[vdW-DF-cx] YInCl6 (space group C2/c): effective mass of electrons = 1.08 m_e
[revTPSS] hexagonal MoWN₄ (space group P-6m2): effective mass of electrons = 0.64 m_e
[r2SCAN] 3R-ScCuO₂, +3% biaxial strain in the (11-20) plane: E(ε) − E(0) = 22.87 meV atom⁻¹, mean in-plane stress σ∥ (positive = tensile) = 9.470 GPa
[GFN1-xTB (tight binding)] InB4N5 (space group I-4): c13 = 186.5 GPa, c33 = 475.9 GPa, c44 = 202.9 GPa, Hill-averaged Poisson ratio = 0.244, longitudinal wave velocity of the polycrystalline aggregate = 9.888 km/s, polycrystalline shear wave velocity = 5.752 km/s
[r2SCAN] B2 CoGa (space group Pm-3m), -1.5% biaxial strain in the (111) plane: cell parameter a = 2.826 angstrom, density = 9.468 g cm⁻³, average nearest-neighbour interatomic distance = 2.433 angstrom, min. Ga–1NN distance = 2.433 angstrom, distance from gallium to the furthest atom in its first coordination sphere = 2.490 angstrom, out-of-plane strain ε⊥ for the (111) orientation = 1.093 %; vs measured: unstrained CoGa (Pm-3m): a = 2.883 Å (diffraction)
[HSE06] monoclinic Mo₁₆AgAu (space group C2/m), on the lattice of Ta16AgAu: computed electronic band gap = 0.00 eV
[HSE06+BSE] triclinic C₆H₁₆O₁₄ (space group P-1), at 4 GPa: lowest direct exciton binding energy = 1.240 eV, n at 589 nm including e–h interaction = 1.672
[TM] cubic FeCo₄Pt (space group F-43m), on the lattice of NbCo4Pt: computed electronic band gap = 0.00 eV
[PBEsol+D3] β-Sn (space group I41/amd), +1.2% uniaxial strain along [001]: electronic density of states near the Fermi level (within about 0.2 eV) = 0.485 states/eV per atom, mean carrier speed at the Fermi energy = 12.36 10⁵ m/s
[PBEsol] tetragonal FeNi₉Zn₂ (space group P4/mmm): magnetization M = 0.51 μB/atom
[PBEsol] CoPt2Pd (space group P4/mmm), spins 90° spiral: maximum atom-resolved spin moment = 1.791 μB, electronic density of states near the Fermi level (within about 0.4 eV) = 1.423 states/eV per atom
[HSE06+D3] 3R-gallium selenide, at 4.5 GPa: relative volume change = -10.88 %